DFT results

At the PBEsol level, rhombohedral ZrHfCN in R3m shows a V/N of 12.1 A^3/atom.
According to PBEsol, hexagonal InScZrC in P-6m2 (under biaxial strain of -2% in the (10-10) plane) has a density of states within about 0.2 eV of the Fermi energy of 0.596 states/eV per atom, a strain energy of 11.00 meV per atom and an avg. in-plane stress (+ = tension) of -4.973 GPa.
At the HSE06@PBE level, Zn3Se2Te in Imm2 shows a theoretical minimum vertical band gap of 1.813 eV.
According to PBE, trigonal Zn₃Cd₃Se₂Te₄ in P3m1 (+3% [1-100] uniaxial strain) has a mean transverse normal strain of -0.871 %.
At the PET-OMat-S (machine-learned potential) level, rhombohedral NbTaK₂O₆ in R3m (under biaxial strain of +0.75% in the (0001) plane) shows a V/N of 13.5 A^3/atom.
According to PBE, LiBaGaF6 in P-31m has a relative energy vs. P-31c ordering of 307.3 meV per atom.
According to LAK, tetragonal La₂MgO₄ in I4/mmm (+1.6% biaxial (001) strain at constant perpendicular cell length) has a me* of 0.58 mₑ.
According to PBE, tetragonal CdCaO₂ in P4/mmm (under biaxial strain of +2.4% in the (001) plane) has a strain energy of 9.200 meV per atom and an avg. in-plane stress (+ = tension) of 4.277 GPa.
According to PBE, Bi2O2Se in I4/mmm (+1.5% uniaxial strain along [001]) has a frequency of the lowest Γ-point optical mode (negative values denote imaginary frequencies) of 19.86 1/cm.
At the PET-MAD-S 1.6 (machine-learned potential) level, rhombohedral Zn₇S₄Se₃ in R3m (R3m configuration, 43% heteroatomic pairs) shows an E − E(R3m order, 29% unlike pairs) of 0.610 meV per atom.
According to PBE, ScGe2NbO8 in I-4 (remark: doubtful: it includes the strain energy of another functional's geometry) has an enthalpy of formation of -2.27 eV per atom.
At the HSE06@PBE level, a 2D sheet of SbAsN₂ shows a CBM depth below vacuum of 2.72 eV.
At the PBE level, monoclinic ScGaO₃ in Cm shows a V/N of 12.1 A^3/atom.
At the SCAN level, orthorhombic SiCO₄ in Cmmm (under 2 GPa) shows a theoretical VBM–CBM gap of 2.75 eV.
According to LDA (VWN), trigonal AlAg₂Co in P3m1 (remark: doubtful) has a magnetic moment of 0.23 μ_B/atom.
At the MACE-MPA-0 (machine-learned potential) level, PdFeCo3Ni3 in P4mm shows a frequency of the lowest Γ-point optical mode (negative values denote imaginary frequencies) of 124.4 1/cm.
According to MACE-MPA-0 (machine-learned potential), CrNiAs in P-62m (-1.5% uniaxial strain along [11-20]) has a strain energy of 1.649 meV per atom and a uniaxial tensile stress (negative in compression) of -2.622 GPa.
According to PBEsol, tetragonal ZrHfBa₂N₄ in P4mm has a V/N of 17.8 A^3/atom.
At the r2SCAN level, SnSi3 in R-3m (on the lattice of GeSi3) (remark: without LO-TO splitting) shows a top zone-centre optical mode of 563 1/cm.
According to PET-OMat-S (machine-learned potential), VIrSi in F-43m has an enthalpy of formation of -0.60 eV per atom.
According to PBE, monoclinic TiY₃O₆ in Cm has an average Ti-site bond length (7 nearest neighbors) of 2.416 Å.
According to PBE, Hf3NbN4 in R-3m (-1% biaxial strain in the (0001) plane) (remark: doubtful) has a density of states within about 0.2 eV of the Fermi energy of 0.346 states/eV per atom.
At the PBEsol level, tetragonal AlInSc₂N₄ in P4/mmm shows a Debye temperature (elastic) of 749.3 K.
According to rigid-ion Morse (force field), trigonal Zn₅MgO₆ in P3m1 (under biaxial strain of +2% in the (0001) plane) has a V/N of 11.8 A^3/atom.
At the PBE level, monoclinic Zn₂CdMgO₄ in Pm shows a hole conductivity effective mass (directional harmonic mean) of 0.529 mₑ.
According to PBEsol, monoclinic CuCo₇Ta₄ in C2/m (under biaxial strain of +1% in the (100) plane) has a V/N of 12.6 A^3/atom.
At the PBE+D3(BJ) level, TaMoS4 in P-6m2 (-1.2% biaxial strain in the (0001) plane) shows a lattice parameter a of 3.189 Å, a lattice parameter c of 12.03 Å, a ρ of 6.350 g/cm³, a mean NN distance of 2.425 Å, a shortest center-to-vertex distance in the Ta coordination polyhedron of 2.444 Å and a longest Ta bond length in the first coordination shell of 2.444 Å.
According to PBE+D3(BJ), rhombohedral GaInSe₂ in R3m (remark: without LO-TO splitting) has a top zone-centre optical mode of 268 1/cm.
At the SCAN level, CoAg3 in Pmm2 (remark: doubtful: it includes the strain energy of another functional's geometry) shows an enthalpy of formation of 0.28 eV per atom.
According to LAK, orthorhombic NbTiSi₂ in Cmmm has a theoretical VBM–CBM gap of 0.00 eV.
At the MACE-MPA-0 (machine-learned potential) level, cubic Fe₄N in Pm-3m shows a V/N of 10.8 A^3/atom. In experiments on Fe4N (P-43m), the volume is 10.89 Å³/atom (diffraction).
According to HSE06, monoclinic InS in C2/m has a theoretical VBM–CBM gap of 1.48 eV. In experiments on InS (orthorhombic, Pnnm), the band gap is 1.9 eV.